Simulation summary

Crystal & Space group & Method & Remark & V/N [Å^3/atom] & expt. \\
\hline
AlBa2Pt & R3m, No. 160 & WC & doubtful: it relaxed to a cell whose proportions differ from the given one's by over 8% & 36 & - \\
NiScSi & Imma, No. 74 & PET-OMat-S (machine-learned potential) & - & 14 & NiScSi (Pnma): volume = 14.81 Å³/atom (diffraction) \\
HfTi3Mo4N4 & I4mm & r2SCAN+D3(BJ)-ATM & - & 12 & - \\
Pd6SiY2 & R-3m, No. 166 & r2SCAN meta-GGA & - & 18 & - \\
lanthanum yttrium oxide & P-6m2, No. 187 & MACE-MPA-0+D3(BJ) (machine-learned potential) & - & 21 & - \\
AlSiTa4 & I422, No. 97 & r2SCAN+SOC & - & 16 & - \\
CdSSe4Zn4 & I-4m2, No. 119 & Stillinger-Weber (force field) & - & 23 & - \\
Y3LuNi16Cd4 & P-43m & r2SCAN meta-GGA & - & 14 & - \\
zinc metasilicate ilmenite & - & HSE06 hybrid DFT & - & 9 & ZnSiO3 (C2/c): volume = 11.05 Å³/atom (diffraction) \\
As2HfNi & P4/nmm, No. 129 & r2SCAN+rVV10 & - & 16 & - \\
LiO2Ru & Pnnm, No. 58 & r2SCAN meta-GGA & - & 9 & - \\
Li4Os4Pb3SnV4 & P-43m, No. 215 & DFT (PBEsol) & - & 15 & - \\
ScInGaAlAs4 & Pm & DFT (PBEsol) & - & 25 & - \\
Fe4HfNi & F-43m, No. 216 & PET-OMat-S (machine-learned potential) & - & 13 & - \\
CdMg2O5Zn2 & Imm2, No. 44 & SevenNet-0 (machine-learned potential) & - & 13 & - \\
Ag4Cu2Fr2S3Te & Cm, No. 8 & DFT (PBEsol) & - & 31 & - \\